| Formula | Symmetry | Case | Theory | Theoretical bandgap [eV] | observed |
|---|---|---|---|---|---|
| HfSiC$_2$ (11-20) surface | P6$_3$mc | 6.6-Å-thick slab | DFT-LDA | 0.8 | - |
| InS | - | free-standing 2D crystal | PBE+D3(BJ) | 1.8 | - |
| Ta$_2$WMo$_2$ (010) surface | Fmmm | 9.1-Å-thick slab | r2SCAN meta-GGA | 0.0 | - |
| TiSnS$_2$Se$_2$ | C2/m | - | DFT-LDA | 0.0 | - |
| NiAs-type VP | P6$_3$/mmc | - | LDA (VWN) | 0.0 | - |
| Al$_6$WO$_{12}$ | R-3 | - | PBE0 | 5.3 | - |
| GePtS2Se2 | P2/m | sheet, 1 layer | r²SCAN+rVV10 | 1.3 | - |
| SiP2 | Pbam | - | r²SCAN+D3(BJ) | 0.8 | optical gap = 1.89 eV (300 K, optical absorption) |
| InAl$_2$P$_3$ (100) surface | Cmc2$_1$ | 12.0-Å-thick slab | PBE+D3(BJ) | 1.8 | - |
| MgHgZnTe$_3$ (100) surface | Imm2 | 8.9-Å-thick slab | DFT (PBEsol) | 1.3 | - |
| Au (111) surface | - | 11.8-Å-thick slab | DFT-LDA | 0.0 | bulk Au (Fm-3m): band gap = 0 eV (a metal, no gap) |
| NbWO$_4$ | - | (100) surface slab, thickness ≈ 11 Å, indexed as {110} in the underlying tetragonal cell, Se substituted for the outermost O | r2SCAN meta-GGA | 0.0 | - |